First-principles data

According to HSE06, IrNi2MgB in P4/mmm has a calculated band-gap energy of 0.0 eV. According to r2SCAN+SOC, Ti3Mo5 in P-4m2 has a calculated band-gap energy of 0.0 eV. At the HSE06 level, h-BN in P6_3/mmc (+1.5% shear strain between [1-100] and [0001]) shows a calculated band-gap energy of 5.5 eV. When unstrained BN (hexagonal, P63/mmc) is measured, the band gap is 6.4 eV (approximate). At the HSE06 level, Ga4Al2N4SbP in Cm shows a density of states N(E) averaged over approximately E_F ± 0.4 eV of 0.043 states/eV per atom. According to MACE-MPA-0 (machine-learned potential), SrPtO3 in Imma has a lowest zone-centre optic mode frequency (negative when imaginary) of 14.54 cm^-1. According to HSE06, CuCd2InS4 in I-42m has a cell parameter a of 5.710 Å, a unit cell dimension c of 11.52 Å, a density ρ of 4.700 g/cm³ and a mean distance to the closest neighbouring atom of 2.422 Å. According to r2SCAN, C54 TiGe2 in Fddd (-2% biaxial strain in the (100) plane) has an atomic volume of 15 Å^3/atom. As measured, unstrained TiGe2 (Fddd) has a volume of 15.97 Å³/atom (diffraction). According to r2SCAN, LaPd2Ga in R-3m has an ab-plane electron-phonon resistivity at 300 K of 15.92 uOhm cm, a phonon-induced electrical resistivity in the c direction at 300 K of 45.15 uOhm cm, an electron-phonon mass enhancement parameter λ of 0.536 and an electron mean free path λ (300 K) of 6.088 nm. According to PET-MAD-S 1.6 (machine-learned potential), YSeF in P-6m2 has an elastic constant C44 of 41.34 GPa, a Poisson's ratio ν_H in the Hill approximation of 0.281, a polycrystalline longitudinal sound velocity of 5.280 km/s, a transverse wave speed c_T in a polycrystalline solid of 2.912 km/s and an elastic Debye temperature θ_D of 366.4 K. According to PET-OMAD-S (machine-learned potential), GaPS2Se2 in P1 has a formation energy from the elements of -0.3 eV/atom. At the PBEsol level, K3La3S3TeSe2 in Cm shows a polycrystalline longitudinal sound velocity of 3.902 km/s, a transverse wave speed c_T in a polycrystalline solid of 2.240 km/s and an elastic Debye temperature θ_D of 236.5 K. According to r2SCAN+D3(BJ)-ATM, In2Si in I4/mcm (on the lattice of In2Al) has a density of states N(E) averaged over approximately E_F ± 0.2 eV of 0.386 states/eV per atom.